First-principles data

Within r²SCAN, aluminum orthophosphate (I4/m, no. 87) is found to have a volume per atom of 12.9 Å³ per atom. As measured, AlPO4 (P3121) has a volume of 12.89 Å³/atom (diffraction). Within r²SCAN, NaSrAs (P4/nmm) is found to have a volume per atom of 27.4 Å³ per atom. Experimentally, NaSrAs (P-62m) has a volume of 27.04 Å³/atom (diffraction). Within r²SCAN+U, LiNi5CoO8 (Immm) is found to have a G-modulus of 95 GPa and a Young's modulus E of 242 GPa. NiCaO2 (C2/c, no. 15) was studied in r²SCAN+U, where its net magnetization equals 0.00 μ_B/atom.